Simulation summary

When wurtzite-stannite HgCu₂SiS₄ is calculated with r2SCAN meta-GGA, the atomic volume is 19.2 Å³/atom.
When trirutile WCr₂O₆ is calculated with r²SCAN+U+rVV10, the atomic volume is 10.3 Å³/atom. In experiments on it, the volume is 10.35 Å³/atom (diffraction).
We ran r²SCAN+rVV10 on PdCo₃Te₈ (P2/m) and found that its atomic volume is 23.0 Å³/atom.
We ran HSE06 hybrid DFT on Zn₅Se₄S (R3m) and found that its atomic volume is 22.5 Å³/atom.